{"formula": "spinel magnesium indium selenide", "case": "antimony dopant on a selenium site, 12.5% Sb-doped", "xc": "HSE06", "theoretical widest gap near the Fermi level [eV]": 0.564, "theoretical gap between filled and empty levels [eV]": 0.000}
{"formula": "Cu₂HgSiSeTe₃", "sg": "Cm, no. 8", "xc": "HISS+SOC", "theoretical widest gap near the Fermi level [eV]": 0.975, "theoretical gap between filled and empty levels [eV]": 0.975}
{"formula": "CaSnAs₂O₈", "sg": "C2/m, no. 12", "case": "neutral vacant arsenic site, 48-atom host supercell", "xc": "HSE06", "theoretical widest gap near the Fermi level [eV]": 2.054, "theoretical gap between filled and empty levels [eV]": 2.054, "net spin moment of the cell [μB]": 1, "largest spin moment on one atom [μB]": 0.351}
{"formula": "GeSb4Se7", "sg": "P-3m1", "case": "Br substituting for Se (site 3 of 4), 1 in 28", "xc": "HSE06", "theoretical widest gap near the Fermi level [eV]": 0.255, "theoretical gap between filled and empty levels [eV]": 0.000}
{"formula": "cubic hafnium(IV) nitride", "sg": "I4̄3d, no. 220", "case": "neutral interstitial nitrogen, 28-atom host supercell", "xc": "r²SCAN", "theoretical widest gap near the Fermi level [eV]": 1.219, "theoretical gap between filled and empty levels [eV]": 0.000, "observed": "undoped Hf3N4 (cubic Th3P4 type, I-43d): band gap 1.8 eV (nearly direct; spectroscopy combined with theory, soft X-ray spectroscopy)"}
{"formula": "BeCdGeO₄", "sg": "I4̄, no. 82", "xc": "TASK", "theoretical widest gap near the Fermi level [eV]": 4.241, "theoretical gap between filled and empty levels [eV]": 4.241}
{"formula": "zirconium trisulfide", "sg": "P2₁/m, no. 11", "case": "cobalt dopant on a sulfur site (site 1 of 3), 1/24 substitution", "xc": "r2SCAN+rVV10", "theoretical widest gap near the Fermi level [eV]": 0.282, "theoretical gap between filled and empty levels [eV]": 0.184, "observed": "undoped ZrS3 (monoclinic, P21/m): optical gap 2.17 eV (single crystal, optical transmission)"}
{"formula": "K3NaMo2O8", "sg": "P-3m1", "case": "N substituting for O (3-fold site), 1 in 24", "xc": "HSE06", "theoretical widest gap near the Fermi level [eV]": 2.955, "theoretical gap between filled and empty levels [eV]": 2.153, "net spin moment of the cell [μB]": 1, "largest spin moment on one atom [μB]": 0.628}
{"formula": "ScIn3S6", "sg": "P21/m", "case": "neutral S vacancy (site 5 of 6), 40-atom cell", "xc": "HSE06", "theoretical widest gap near the Fermi level [eV]": 1.675, "theoretical gap between filled and empty levels [eV]": 0.000}
{"formula": "CuInAl4O8", "sg": "F-43m", "xc": "B3PW91", "remark": "doubtful", "theoretical widest gap near the Fermi level [eV]": 1.898}
{"formula": "BaCa₂ZnSe₄", "sg": "Cmcm, no. 63", "xc": "r2SCAN+rVV10", "theoretical widest gap near the Fermi level [eV]": 2.107, "theoretical gap between filled and empty levels [eV]": 2.107}
{"formula": "aluminum thiophosphate", "sg": "C2/m, no. 12", "case": "neutral vacant sulfur site (3-fold site), 48-atom host supercell", "xc": "vdW-DF2", "theoretical widest gap near the Fermi level [eV]": 1.838, "theoretical gap between filled and empty levels [eV]": 1.838}
{"formula": "zircon-type ZrSiO₄", "case": "platinum dopant on a zirconium site, 1/6 substitution", "xc": "HSE06", "theoretical widest gap near the Fermi level [eV]": 2.390, "theoretical gap between filled and empty levels [eV]": 2.269, "observed": "undoped ZrSiO4 (I41/amd): band gap 7.1 eV (estimate from synchrotron-excited luminescence spectra)"}
{"formula": "wurtzite gallium(III) phosphide", "sg": "P6₃mc, no. 186", "case": "chlorine dopant on a phosphorus site, 1/18 substitution", "xc": "HSE06", "theoretical widest gap near the Fermi level [eV]": 1.561, "observed": "GaP (wurtzite, P63mc): band gap 2.13 eV (nanostructure, 4 K)"}
{"formula": "ordered Ga₀.₅Al₀.₅P₀.₅As₀.₅", "sg": "Pmm2, no. 25", "xc": "r²SCAN", "theoretical widest gap near the Fermi level [eV]": 1.562, "theoretical gap between filled and empty levels [eV]": 1.562}
{"formula": "SrGd2O4", "sg": "Fd-3m", "case": "Pb substituting for Sr, 1 in 4", "xc": "r²SCAN", "theoretical widest gap near the Fermi level [eV]": 3.207, "theoretical gap between filled and empty levels [eV]": 3.207}
{"formula": "Cu2ZnSiS2Te2", "sg": "Fmm2", "case": "As substituting for S, 1 in 8", "xc": "HSE06", "theoretical widest gap near the Fermi level [eV]": 0.915, "theoretical gap between filled and empty levels [eV]": 0.000}
{"formula": "CuIrGeS₄", "sg": "Imma, no. 74", "case": "aluminum dopant on a germanium site, 1/4 substitution", "xc": "r2SCAN+rVV10", "theoretical widest gap near the Fermi level [eV]": 0.791, "theoretical gap between filled and empty levels [eV]": 0.000}
{"formula": "orthorhombic cadmium diphosphide", "case": "lithium dopant on a cadmium site, 1/8 substitution", "xc": "HSE06", "theoretical widest gap near the Fermi level [eV]": 1.923, "theoretical gap between filled and empty levels [eV]": 0.000, "observed": "undoped CdP2 (phase not stated): band gap 2.02 eV"}
{"formula": "MgZrTa2O8", "sg": "P2", "xc": "HISS", "theoretical widest gap near the Fermi level [eV]": 6.336, "theoretical gap between filled and empty levels [eV]": 6.336}
{"formula": "Cd₃Zn₃SSe₅", "sg": "P3m1, no. 156", "case": "neutral vacant selenium site (site 2 of 5), 36-atom host supercell", "xc": "r²SCAN", "remark": "doubtful", "theoretical widest gap near the Fermi level [eV]": 1.126}
{"formula": "Al₆NP₄As", "sg": "Pm, no. 6", "case": "neutral phosphorus-on-arsenic antisite, 48-atom host supercell", "xc": "PBEsol+D3(BJ)", "theoretical widest gap near the Fermi level [eV]": 0.249, "theoretical gap between filled and empty levels [eV]": 0.249}
{"formula": "MgZn6S7", "sg": "R3m", "case": "neutral Zn vacancy (site 4 of 6), 42-atom cell", "xc": "optB86b-vdW", "remark": "doubtful: the moment doesn't fit the electron count, so bands are partly filled on this k-mesh", "theoretical widest gap near the Fermi level [eV]": 1.908, "theoretical gap between filled and empty levels [eV]": 0.000}
{"formula": "ordered In₀.₈Al₀.₂P₀.₈As₀.₂", "sg": "I4̄m2, no. 119", "case": "silicon dopant on an aluminum site, 1/5 substitution", "xc": "rev-vdW-DF2", "theoretical widest gap near the Fermi level [eV]": 0.489, "theoretical gap between filled and empty levels [eV]": 0.000}
{"formula": "reznitskyite (CaMgVO₄F)", "case": "silver dopant on a calcium site, 1/4 substitution", "xc": "M05", "theoretical widest gap near the Fermi level [eV]": 3.019, "theoretical gap between filled and empty levels [eV]": 2.920, "net spin moment of the cell [μB]": 1, "largest spin moment on one atom [μB]": 0.512}
{"formula": "Bi₂Ge₃O₉", "sg": "P6₃/m, no. 176", "xc": "GW (G0W0 from r2SCAN)", "theoretical widest gap near the Fermi level [eV]": 5.298, "theoretical gap between filled and empty levels [eV]": 5.298}
{"formula": "α-silver gallium oxide", "sg": "R3̄m, no. 166", "case": "gold dopant on a gallium site, 1/7 substitution", "xc": "PBEsol+U", "remark": "doubtful", "theoretical widest gap near the Fermi level [eV]": 0.354, "observed": "undoped AgGaO2 (3-layer polytype, R-3m): band gap 2.5 eV (powder, diffuse reflectance)"}
{"formula": "ordered LiIn₀.₅Ga₀.₅Te₂", "sg": "I4̄, no. 82", "case": "neutral gallium-on-lithium antisite (site 2 of 2), 40-atom host supercell", "xc": "vdW-DF2", "theoretical widest gap near the Fermi level [eV]": 0.681, "theoretical gap between filled and empty levels [eV]": 0.635}
{"formula": "ScZn₂SbO₆", "sg": "R3, no. 146", "xc": "M06", "theoretical widest gap near the Fermi level [eV]": 5.322, "theoretical gap between filled and empty levels [eV]": 5.322}
{"formula": "cubic strontium titanium oxide", "case": "nickel dopant on a titanium site, 25% Ni-doped", "xc": "HSE06", "remark": "doubtful", "theoretical widest gap near the Fermi level [eV]": 1.848, "theoretical gap between filled and empty levels [eV]": 1.848, "observed": "undoped SrTiO3 (cubic perovskite, Pm-3m): band gap 3.25 eV"}
{"formula": "Pb₄AsI₅", "sg": "P1̄, no. 2", "case": "neutral interstitial arsenic, 30-atom host supercell", "xc": "MS-PBEl", "theoretical widest gap near the Fermi level [eV]": 0.262, "theoretical gap between filled and empty levels [eV]": 0.000}
{"formula": "LiTl₂FeF₆", "sg": "Fm3̄m, no. 225", "case": "neutral vacant iron site, 40-atom host supercell", "xc": "PBEsol+U", "remark": "doubtful", "theoretical widest gap near the Fermi level [eV]": 0.689}